Simulation summary

GGA-PBE run on La2SSe2, sheet finished: formation energy = -1.94 eV per atom
LDA run on monoclinic MoV3O8 [Cm, monoclinic], at 3 GPa finished: volume = 10.7 Å³ per atom
GGA-PBEsol run on trigonal Te [P3121], +2.25% uniaxial strain along [1-100], other dimensions held finished: lowest optical phonon at the zone centre (negative if imaginary) = 80.22 cm⁻¹
LDA run on Sb2Te3, sheet, +2% uniaxial strain in its plane, at right angles to a shortest lattice vector finished: calculated smallest direct gap = 0.764 eV
GGA-PBEsol run on Ga2AlPAs2 [I-4m2] finished: formation energy = -0.38 eV per atom
GGA-PBE run on B2 TiRu [Pm-3m] finished: volume = 14.6 Å³ per atom [measured: volume 14.47 Å³/atom (diffraction)]
GGA-PBE run on trigonal TaSi2C3 [P3m1, trigonal] finished: density = 6.393 g/cm³, mean distance to the nearest neighbour = 1.943 Å, lattice constant a = 3.179 Å, lattice constant c = 8.104 Å, mean distance from the Ta site to its 4 nearest neighbours = 2.082 Å
GGA-PBE run on WMoS4, 2D sheet, +1% uniaxial strain in its plane, at right angles to a shortest lattice vector finished: calculated band gap = 1.77 eV
rev-vdW-DF2 run on 1T-hafnium diselenide finished: calculated smallest direct gap = 1.494 eV [measured: smallest direct gap 2.02 eV (1T, reflectivity)]
GGA-PBE run on monoclinic Ga3AlN4 [Cm, monoclinic], +1% biaxial strain in the (100) plane finished: calculated smallest direct gap = 2.115 eV [measured: Ga3AlN4 (alloy, P63mc): band gap 3.95 eV (film, 106 nm, 300 K, spectroscopic ellipsometry)]
GGA-PBEsol run on rhombohedral GaAlN2 [R3m, rhombohedral], +2.25% shear strain between [11-20] and [1-100] finished: energy relative to the unstrained cell = 2.274 meV/atom, shear stress = 2.966 GPa
GGA-PBEsol run on rhombohedral Ga4AsSb3 [R3m, rhombohedral], +3% biaxial strain in the (0001) plane finished: strain normal to the (0001) plane = -1.479 %
r2SCAN+D3(BJ)-ATM run on rhombohedral YGa3O6 [R3, rhombohedral], -3% biaxial strain in the (0001) plane (remark: doubtful) finished: hole mass (harmonic mean over directions) = 3.503 m_e
r²SCAN run on orthorhombic Co2TiAg [Pmm2, orthorhombic] (remark: doubtful) finished: density of states within about 0.2 eV of the Fermi level = 0.651 states/eV per atom, mean Fermi velocity = 2.905 10⁵ m/s, spin polarisation near the Fermi level = -24.92 %, largest spin moment on one atom = 1.640 μB
GGA-PBEsol run on tetragonal Fe2PtNi9 [P4/mmm, tetragonal] finished: lattice constant a = 3.532 Å, lattice constant c = 10.54 Å, density = 10.55 g/cm³, mean distance to the nearest neighbour = 2.455 Å, shortest distance from Ni to its first shell of neighbours = 2.441 Å, longest distance from Ni to its first shell of neighbours = 2.562 Å
HSE06@PBE run on In2SeS [P63mc], at 1 GPa finished: calculated band gap = 1.26 eV
LAK run on KCaCl3 [Pm-3m] finished: formation energy = -2.57 eV per atom [measured: KCaCl3 (orthorhombic, Pnma): formation enthalpy -1244.3 kJ/mol (298 K)]
LAK run on hexagonal palladium(II) selenide [P63/mmc, hexagonal] finished: density of states within about 0.2 eV of the Fermi level = 0.512 states/eV per atom, mean Fermi velocity = 4.443 10⁵ m/s
GGA-PBEsol run on Sb2SeTe2, 2D sheet (remark: doubtful) finished: ionization potential = 4.94 eV
GGA-PBEsol run on rhombohedral GeSiC2 [R3m, rhombohedral], on the lattice of SnSiC2 finished: mean distance to the nearest neighbour = 2.006 Å, mean distance from the Ge site to its 4 nearest neighbours = 2.069 Å
r²SCAN run on hexagonal Cd3BiNAs2 [P-6m2, hexagonal] finished: volume = 26.5 Å³ per atom
PET-OMAD-S (machine-learned potential) run on rhombohedral InAl4P5 [R3m, rhombohedral] (remark: without LO-TO splitting) finished: highest zone-center phonon frequency = 462 cm⁻¹
SevenNet-0 (machine-learned potential) run on In2AlP3 [P3m1] finished: volume = 24.4 Å³ per atom
GGA-PBE run on Cs2LiLaCl6 [P4/mmm], -3% biaxial strain in the (001) plane finished: volume = 31.0 Å³ per atom
GGA-PBEsol run on rhombohedral Bi2RuFeO6 [R3, rhombohedral], -1.5% biaxial strain in the (0001) plane finished: lattice constant a = 5.534 Å, lattice constant c = 13.69 Å, density = 9.209 g/cm³, mean distance to the nearest neighbour = 2.057 Å, shortest distance from Bi to its first shell of neighbours = 2.328 Å, longest distance from Bi to its first shell of neighbours = 2.405 Å
GGA-PBE run on trigonal NbMoN2 [P-3m1, trigonal] finished: formation energy = -0.72 eV per atom
GGA-PBE run on cubic tungsten mononitride [Fm-3m, cubic] finished: density of states within about 0.2 eV of the Fermi level = 0.664 states/eV per atom, mean Fermi velocity = 8.079 10⁵ m/s, energy relative to the I4/mmm structure = 409.4 meV/atom
rev-vdW-DF2 run on trigonal ZnPb2WO5 [P3m1, trigonal] finished: density = 8.969 g/cm³, mean distance to the nearest neighbour = 2.130 Å, lattice constant a = 3.363 Å, lattice constant c = 14.05 Å, mean distance from the W site to its 6 nearest neighbours = 2.064 Å
GGA-PBE run on PbSi5C6 [P3m1] finished: lattice constant a = 3.194 Å, lattice constant c = 15.88 Å, density = 4.967 g/cm³, mean distance to the nearest neighbour = 1.911 Å
GGA-PBE run on RuNi2Ga [Fm-3m], at 8 GPa finished: volume = 12.1 Å³ per atom
PET-OMat-S (machine-learned potential) run on orthorhombic In2Sb2SeSTe4 [Imm2, orthorhombic] (remark: without LO-TO splitting) finished: highest zone-center phonon frequency = 176 cm⁻¹
rigid-ion Morse (force field) run on Ba2ZrTiO6 [P4mm], started as P4mm (remark: doubtful) finished: volume = 13.8 Å³ per atom